Simulation summary

Compound  Symmetry  Theory  Volume [Å³/atom]  measured
Sc4In2YLaTe4  I4mm  vdW-DF2  30.2  -
delta1-MoN  -  r2SCAN+rVV10  10.1  MoN (P63mc): volume 10.01 Å³/atom (diffraction)
BiIn6Ca3Sb2  C2/m  DFT-PBEsol  26.3  -
CuAu-ordered InCuS2  -  PET-OMat-S+D3(BJ) (machine-learned potential)  20.9  InCuS2 (I-42d): volume 21.22 Å³/atom (diffraction)